NEVPT2 predicts that Nowotny–Juza LiZnAs has an energy of Co²⁺'s ⁴T1(F) band of 0.72 eV and an energy of Co²⁺'s ⁴T1(P) band of 2.25 eV.
r2SCAN+rVV10 gives SbB3Se6 [P-1] a density of 3.85 g/cm³, an energy above competing phases of 59 meV/atom and a cohesive energy of 3.94 eV/atom.
r2SCAN meta-GGA gives Tb6ScMg22 [R3m] a density of 3.51 g/cm³, an energy above competing phases of 41 meV/atom and a states at Fermi level of 0.69 per eV per atom.
r2SCAN meta-GGA predicts that Sc5RuS4 [I4/m] has a density of 4.08 g/cm³, an energy above competing phases of 133 meV/atom, a cohesive energy of 5.50 eV/atom and a states at Fermi level of 0.63 per eV per atom.
HSE06 hybrid DFT predicts that NaYTe2 [R-3m] has a calculated least direct gap of 2.97 eV and a calculated band gap with spin-orbit coupling of 1.52 eV.
HSE06 hybrid DFT gives Sm2Zr2O5SeS [I4mm] (remark: 4f levels left out) a calculated band gap of 3.0 eV.
r2SCAN meta-GGA gives ScTi36Si17N18 [P-6m2] a shear modulus of 123 GPa and a Young's modulus of 302 GPa.
r2SCAN meta-GGA gives RbK6Li5Ba5Zn6GeF36 [Cm] a density of 4.48 g/cm³ and a cohesive energy of 4.33 eV/atom.
RPBE gives a ZrTaN(01-11) slab [P3m1] an adsorption energy of CO by RPBE of -2.34 eV.
r2SCAN meta-GGA predicts that Co2Pt3 [I4/mmm] has a volume of 14 Å³/atom.
As measured, SiC (2H, P63mc) has a band gap of 3.3 eV (indirect). r2SCAN+rVV10 gives SiC [P-3m1] a calculated band gap of 0.5 eV.
HSE06 hybrid DFT gives CuAlF4 [P21/c] a calculated least direct gap of 3.93 eV, a density of 3.42 g/cm³ and an energy above competing phases of 82 meV/atom.
DFT (PBEsol) gives Zr2Si3 [Pmmn] a bulk modulus of 141 GPa.
r2SCAN meta-GGA gives Ca2DyTaO6 [Pc] (remark: 4f moments left out) a magnetic moment of 0.0 μB/atom.
r2SCAN meta-GGA predicts that Cs2Zn2ZrSe4S [C2/m] has a bulk modulus of 28 GPa.
r2SCAN+rVV10 predicts that ZnInGeAs3 [Cm] has a shear modulus of 36 GPa and a Young's modulus of 92 GPa.
r2SCAN+rVV10 gives MgRu2OsSi4 [P-1] a formation energy of -0.6 eV/atom.
Experiment gives Au (Fm-3m) a cohesive energy of 3.82 eV per atom (heat of atomization). Experiment gives Au (native gold, Fm-3m) a density of 19.3 g/cm³. r2SCAN+rVV10 predicts that Au [P-3] has a density of 18.69 g/cm³, a cohesive energy of 3.78 eV/atom and a states at Fermi level of 0.276 per eV per atom.
HSE06 hybrid DFT gives Li5NbO5 [C2/m] a calculated least direct gap of 4.77 eV.
r2SCAN meta-GGA predicts that NiAs-type BaO [P63/mmc] has an electrons' distance to the next band at their edge of 1.81 eV, a holes' least distance to the next band, among the states near their edge of 0.42 eV, a hole mass in the lightest direction of 1.60 mₑ, a hole mass in the heaviest direction of 1.84 mₑ, a distance from the holes' edge to the other spin's of 0.00 eV and a holes' distance to the next band at their edge of 0.86 eV.
r2SCAN+rVV10 gives TlYTeSe [P21/m] a calculated band gap of 1.5 eV.
In experiments on ZrSe2 (1T, P-3m1), the band gap is 1.1 eV. In experiments on ZrSe2 (P-3m1), the smallest direct gap is 1.61 eV. QSGW with the vertex gives ZrSe2 [Fd-3m] a band gap by QSGW with the vertex of 0.95 eV and a least direct gap by QSGW with the vertex of 0.95 eV.
r2SCAN+rVV10 gives Sc5Se6S2 [P21] a density of 4.12 g/cm³, an energy above competing phases of 95 meV/atom, a cohesive energy of 5.21 eV/atom and a states at Fermi level of 0.34 per eV per atom.
r2SCAN+rVV10 predicts that a PbBiCuO2Te(001) slab [P4/nmm] has a surface energy of 0.2 J/m2.